{"formula": "BaW₂O₆(SeO₃)", "sg": "P2₁", "xc": "G0W0 from HSE06", "lowest direct HSE06+G0W0 bandgap [eV]": 6.22, "excess of the smallest direct quasiparticle bandgap over the fundamental one in one-shot GW from HSE06 [eV]": 0.05}
{"formula": "Cd3BeTe4", "sg": "P-43m", "xc": "G0W0 from HSE06", "lowest direct HSE06+G0W0 bandgap [eV]": 2.53, "excess of the smallest direct quasiparticle bandgap over the fundamental one in one-shot GW from HSE06 [eV]": 0.00}
{"formula": "Y₂Si₃O₉", "sg": "P6₃/mcm", "xc": "G0W0 from HSE06", "lowest direct HSE06+G0W0 bandgap [eV]": 8.25, "excess of the smallest direct quasiparticle bandgap over the fundamental one in one-shot GW from HSE06 [eV]": 0.21}
{"formula": "MgHgZn₂Se₄", "sg": "I4̄2m", "xc": "G0W0 from HSE06", "lowest direct HSE06+G0W0 bandgap [eV]": 2.44, "excess of the smallest direct quasiparticle bandgap over the fundamental one in one-shot GW from HSE06 [eV]": 0.00}
{"formula": "BaLa2PtO5", "sg": "P4/mbm", "xc": "G0W0 from HSE06", "lowest direct HSE06+G0W0 bandgap [eV]": 4.50, "excess of the smallest direct quasiparticle bandgap over the fundamental one in one-shot GW from HSE06 [eV]": 0.25}
{"formula": "Cd₄Se₃S", "sg": "Pmn2₁", "xc": "G0W0 from HSE06", "lowest direct HSE06+G0W0 bandgap [eV]": 2.21, "excess of the smallest direct quasiparticle bandgap over the fundamental one in one-shot GW from HSE06 [eV]": 0.00}
{"formula": "Tl₂Te₃", "sg": "C2/c", "experimental value": "band gap 0.7 eV (single crystal, conductivity and Hall effect)", "xc": "G0W0 from HSE06", "lowest direct HSE06+G0W0 bandgap [eV]": 1.29, "excess of the smallest direct quasiparticle bandgap over the fundamental one in one-shot GW from HSE06 [eV]": 0.10}
{"formula": "Sc₂O₂S", "sg": "P6₃/mmc", "xc": "G0W0 from HSE06", "lowest direct HSE06+G0W0 bandgap [eV]": 4.55, "excess of the smallest direct quasiparticle bandgap over the fundamental one in one-shot GW from HSE06 [eV]": 0.41}
{"formula": "GaAlSb₂", "sg": "P4̄m2", "xc": "G0W0 from HSE06", "lowest direct HSE06+G0W0 bandgap [eV]": 1.53, "excess of the smallest direct quasiparticle bandgap over the fundamental one in one-shot GW from HSE06 [eV]": 0.17}
{"formula": "CuInSeS", "sg": "I212121", "case": "start: HSE06", "experimental value": "CuInSeS (alloy, I-42d): band gap 1.2 eV", "xc": "G0W0 from HSE06", "lowest direct HSE06+G0W0 bandgap [eV]": 0.95, "excess of the smallest direct quasiparticle bandgap over the fundamental one in one-shot GW from HSE06 [eV]": 0.00}
{"formula": "Ca₂MgHgS₄", "sg": "I4̄2m", "xc": "G0W0 from HSE06", "lowest direct HSE06+G0W0 bandgap [eV]": 3.89, "excess of the smallest direct quasiparticle bandgap over the fundamental one in one-shot GW from HSE06 [eV]": 0.07}
{"formula": "AgAlSeS", "sg": "Cc", "xc": "G0W0 from HSE06", "lowest direct HSE06+G0W0 bandgap [eV]": 3.21, "excess of the smallest direct quasiparticle bandgap over the fundamental one in one-shot GW from HSE06 [eV]": 0.00}